chalcopyrite GaCuSe$_{2}$ by PBE0 → volume 22.1 Å³/atom; vs experiment: volume = 21.76 Å³/atom (293 K, diffraction)
In2GaAlSb4 (Pm, no. 6) by optB88-vdW → volume 33.0 Å³/atom
cubic ScBaO$_{3}$ (Pm$\bar{3}$m, no. 221) by HSE03+SOC → volume 14.5 Å³/atom
monoclinic AlGa$_{3}$PN$_{3}$ (Pm, no. 6) by DFT-HSE06 → volume 13.1 Å³/atom
trigonal SrGe$_{2}$Se$_{3}$ (P$\bar{3}$m1, no. 164) by SCAN → volume 25.1 Å³/atom
orthorhombic MgCaSrP$_{2}$ (Cmc2$_{1}$, no. 36) by mBEEF → volume 25.2 Å³/atom
orthorhombic AlIn$_{3}$As$_{3}$Sb (Pmm2, no. 25), at 0.5 GPa by CHGNet 0.3.0 (machine-learned potential) → volume 28.8 Å³/atom
Co3Ag2Ru3 (P3m1) by HSE12s (remark: not the ground state; doubtful) → volume 14.8 Å³/atom
trigonal BiTa$_{2}$K$_{3}$O$_{9}$ (P$\bar{3}$m1, no. 164), +0.75% biaxial strain in the (0001) plane by HISS → volume 13.0 Å³/atom
trigonal Ga$_{2}$Au$_{2}$YSr (P$\bar{3}$m1, no. 164) by DFT-r2SCAN → volume 22.9 Å³/atom
orthorhombic Ir$_{2}$VTaO$_{8}$ (Immm, no. 71), -0.5% biaxial strain in the (001) plane by HISS → volume 10.5 Å³/atom
rhombohedral Al$_{4}$InP$_{5}$ (R3m, no. 160) by PET-OMat-S (machine-learned potential) → volume 21.9 Å³/atom
orthorhombic CoIrRuNb (Pmmm, no. 47), at 1.5 GPa by PET-OMat-S (machine-learned potential) → volume 14.0 Å³/atom
triclinic AlAgGeSe$_{3}$S (P1, no. 1) by WC → volume 24.0 Å³/atom
trigonal YRbS$_{2}$ (P$\bar{3}$m1, no. 164) by DFT-r2SCAN → volume 27.7 Å³/atom; vs experiment: YRbS2 (R-3m): volume = 26.95 Å³/atom (302 K, diffraction)
Au3As (Pm-3m) by DFT-PBEsol → volume 28.6 Å³/atom
LT-PtTiGe, -0.8% biaxial strain in the (001) plane by DFT-r2SCAN → volume 17.4 Å³/atom
thortveitite-type Sc$_{2}$Si$_{2}$O$_{7}$, +3% biaxial strain in the (100) plane by DFT-r2SCAN → volume 11.9 Å³/atom; vs experiment: unstrained Sc2Si2O7 (C2/m): volume = 11.47 Å³/atom (diffraction)
monoclinic GaBAsSb (Cc, no. 9) by DFT-r2SCAN → volume 20.2 Å³/atom
monoclinic Ge$_{2}$SSe$_{3}$ (Cm, no. 8), -3.6% biaxial strain in the (001) plane by PBEsol+D3(BJ) → volume 23.3 Å³/atom
LuKO2 (R-3m) by DFT-HSE06 → volume 18.0 Å³/atom
orthorhombic AlCd$_{2}$NO$_{2}$ (Cmc2$_{1}$, no. 36) by PBEsol+D3(BJ) → volume 13.5 Å³/atom
orthorhombic Zn$_{2}$LiNaRb$_{2}$Se$_{4}$ (C222, no. 21) by DFT-HSE06 → volume 26.1 Å³/atom
trigonal CaSrPCl (P3m1, no. 156) by DFT-r2SCAN → volume 31.3 Å³/atom